DFT results

According to GGA-PBE, Ac2CdTe4 in Fd-3m has a V/N of 42.9 Å³ per atom.

According to r2SCAN meta-GGA, Ta2B (ditantalum boride) in I4/mcm has a V/N of 13.6 Å³ per atom. Experiment gives Ta2B (I4/mcm) a volume of 13.56 Å³/atom (diffraction).